At the GGA-PBEsol level, Ni3As (space group P63/mmc) shows a volume of 11.1 Å³/atom. According to GGA-PBEsol, SiO2 (space group P3121) (+2.4% biaxial strain in the (0001) plane) has a lowest optical phonon at the zone centre (negative if imaginary) of 105.9 cm⁻¹, a mean electronic relative permittivity of 2.436, a long-wavelength refractive index (mean over directions) of 1.561 and a birefringence (extraordinary less ordinary index) of 0.001. Experiment gives unstrained SiO2 (quartz (amethyst), P3121) a size of the birefringence of 0.009 (single crystal). Experiment gives unstrained SiO2 (quartz, P3121) a refractive index of 1.5442 (at 589 nm, 293 K). Experiment gives unstrained SiO2 (α-quartz, P3121) an electronic permittivity of 2.4. At the r²SCAN level, hexagonal La2O3 (space group P-3m1) (+2.25% equibiaxial strain in (0001)) shows a calculated band gap of 4.02 eV. Measurements on unstrained La2O3 (P-3m1) find a band gap of 5.9 eV. At the MACE-MPA-0 (machine-learned potential) level, AlO3Sc (space group C2/m) (+0.8% equibiaxial strain in (001)) shows an energy relative to the unstrained cell of 1.547 meV/atom and a mean in-plane stress, positive in tension of 2.656 GPa. According to GFN1-xTB (tight binding), GeSi7 (space group R3m) (-1% equibiaxial strain in (0001)) has a hole mass (harmonic mean over directions) of 0.290 m_e, an energy relative to the unstrained cell of 2.493 meV/atom and a mean in-plane stress, positive in tension of -1.827 GPa. According to Stillinger-Weber (force field), Hg4SSe3 (space group P-43m) (-2.4% equibiaxial strain in (001)) has an energy relative to the unstrained cell of 6.775 meV/atom and a mean in-plane stress, positive in tension of -1.673 GPa. At the rev-vdW-DF2 level, AsGe2SbTe5 (space group P3m1) shows a volume of 28.7 Å³/atom. According to GGA-PBE, Mn3Pt (space group Pm-3m) (remark: not the ground state) has a density of 12.37 g/cm³, a mean distance to the nearest neighbour of 2.575 Å, a lattice constant a of 3.642 Å and a mean distance from the Mn site to its 12 nearest neighbours of 2.575 Å. When it is measured, a = 3.836 Å (L1_2). According to GGA-PBEsol, AlAs2Ga (space group R3m) has a lattice constant a of 4.012 Å, a lattice constant c of 39.27 Å, a density of 4.487 g/cm³ and a mean distance to the nearest neighbour of 2.454 Å. According to GGA-PBE, 24R-ZnS (space group R3m) (+3% biaxial strain in the (11-20) plane) has an electron effective mass of 0.16 m_e. In experiments on unstrained ZnS (phase not stated), the electron mass is 0.28 m_e (300 K). According to LDA, cristobalite-type GeO2 (space group P4_12_12) has a volume of 12.9 Å³/atom. When GeO2 (P42/mnm) is measured, the volume is 9.21 Å³/atom (diffraction). At the r2SCAN+D3(BJ) level, VHfZrNbO8 (space group I-4) (at 1.5 GPa) shows a largest spin moment on one atom of 1.488 μB.